DFT (r2SCAN) run on ordered Pb2MgSe2.5Te0.5 [#164] finished: calculated smallest valence-to-conduction band gap at the same k-point = 0.813 eV
DFT (r2SCAN) run on InGaAl4Sb2As4 [#12] finished: mean distance between the antimony site and the 6 closest atoms = 2.898 Å
SevenNet-0 (machine-learned potential) run on K2PdF3Cl [#38] finished: lowest ω_opt(Γ) (< 0 if imaginary) = 60.23 cm⁻¹
HSEsol run on ordered WS0.5SeTe0.5 [#156], +1.6% biaxial strain parallel to (0001) finished: calculated electronic band gap = 0.75 eV
DFT (PBEsol) run on UAsTe [P4/nmm] finished: polycrystalline transverse sound velocity = 1.959 km/s, Debye temperature from elastic constants = 226.1 K
DFT (r2SCAN) run on Ca2IrZnC [#123], at a pressure of 10 GPa finished: volume change = -10.66 %
GAM run on LiOsBr6 [#166], at a pressure of 1 GPa finished: volume per atom = 34.0 Å3/atom
hybrid DFT (HSE06) run on BaSiF6 [#225] finished: enthalpy of formation = -3.68 eV/atom; vs expt.: BaSiF6 (R-3m): formation enthalpy -677.42 kcal/mol
PBEsol+DMFT run on NiWP2 [#194] finished: largest long-lived d-shell local moment in the paramagnetic state = 0.028 μ_B, maximum equal-time d-shell moment = 0.997 μ_B, effective mass enhancement = 1.084
DFT (r2SCAN) run on Bi2CN2O2 [#164], -2.4% biaxial strain parallel to (10-10) finished: elastic strain energy = 9.149 meV atom⁻¹, half-trace of the in-plane stress tensor (compression negative) = -3.761 GPa
EV93 run on Ta2Cr2AlC3 [#194] finished: mean density of states in a window of roughly ±0.4 eV centred on EF = 0.362 states/eV per atom, spin polarisation near the Fermi level = 10.67 %, largest on-site spin moment = 1.451 μ_B
DFT (PBEsol) run on ordered SrCd0.5Zn0.5OSe [#156], at the lattice parameters of Sr2CdZnO2S2 finished: reciprocal of the direction-averaged inverse hole effective mass = 0.428 m_0, Voigt–Reuss–Hill shear modulus = 28.27 GPa, Young's modulus (Voigt–Reuss–Hill average) = 76.14 GPa, C11 = 128.8 GPa, C12 = 75.78 GPa
HSE03 run on MoTa2W5 [Pm] finished: volume per atom = 16.2 Å3/atom
MACE-MPA-0 (machine-learned potential) run on Sr4MgTe5 [#139] finished: bulk modulus B = 36 GPa
PET-OMat-S (machine-learned potential) run on IrPd3Ge2Si2 [#99] finished: C44 = 71.53 GPa, polycrystalline Poisson's ratio ν (Hill average) = 0.380
DFT (PBEsol) run on MgVO3 [#148], NSP calculation finished: mean density of states in a window of roughly ±0.4 eV centred on EF = 0.771 states/eV per atom, ΔE with respect to the FM-initialized state = 136.4 meV per V atom
EAM (force field) run on AuCu5 [#59], +0.75% axial strain in the [001] direction finished: elastic strain energy = 0.304 meV atom⁻¹, σ (uniaxial, tension positive) = 1.027 GPa
hybrid DFT (HSE06) run on ZrAu8 [#139] finished: mean density of states in a window of roughly ±0.2 eV centred on EF = 0.401 states/eV per atom
PBEsol+D3(BJ) run on RbMgAgTe2 [I-4m2] finished: lowest ω_opt(Γ) (< 0 if imaginary) = 60.67 cm⁻¹
r2SCAN+SOC run on NaLaNiCuAs2 [#187], -0.8% biaxial strain parallel to (0001) finished: mean density of states in a window of roughly ±0.4 eV centred on EF = 0.478 states/eV per atom
SevenNet-0 (machine-learned potential) run on V2InN [#194] (remark: without LO-TO splitting) finished: maximum zone-center phonon frequency (no LO-TO splitting) = 463 cm⁻¹
hybrid DFT (HSE06) run on Ba2SrWO6 [#12] finished: volume per atom = 15.8 Å3/atom
DD-RSH-CAM run on WCl6 [R-3], at 6 GPa finished: calculated smallest valence-to-conduction band gap at the same k-point = 2.502 eV
HSE06+D3 run on Bi2Si3Se9 [P63/m] finished: calculated smallest valence-to-conduction band gap at the same k-point = 2.213 eV
WC run on Sr2AlBiO6 [I4/m] (remark: doubtful) finished: reciprocal of the direction-averaged inverse hole effective mass = 1.243 m_0
DFT (PBEsol) run on CrCo7 [#123], +1.5% biaxial strain parallel to (001) (remark: doubtful) finished: volume per atom = 10.5 Å3/atom
PET-OMAD-S+D3(BJ) (machine-learned potential) run on ordered Cd0.5Zn0.5S0.5Se0.5 [#186], +1% biaxial strain parallel to (10-10) finished: elastic strain energy = 1.304 meV atom⁻¹, half-trace of the in-plane stress tensor (compression negative) = 0.928 GPa
LDA (VWN) run on Y2SSe2 [#160] finished: average electron effective mass = 0.69 m_0
DFT (PBEsol) run on Ni3Pt4Cu [#123], +1% axial strain in the [001] direction finished: ⟨ε⊥⟩ = -0.353 %
PET-OMAD-S (machine-learned potential) run on Na2BeGeP2 [#156] (remark: without LO-TO splitting) finished: maximum zone-center phonon frequency (no LO-TO splitting) = 662 cm⁻¹
PBEsol+SOC run on FeNi3 [#139], at the lattice parameters of FePd3 finished: net magnetic moment μ = 1.24 μB per atom; vs expt.: unstrained FeNi3 (Pm-3m): saturation moment per atom 1.183 μB (magnetic induction)
PET-OMat-S (machine-learned potential) run on ordered LaZnSi0.5Ge0.5 [#187] finished: bulk modulus B = 73 GPa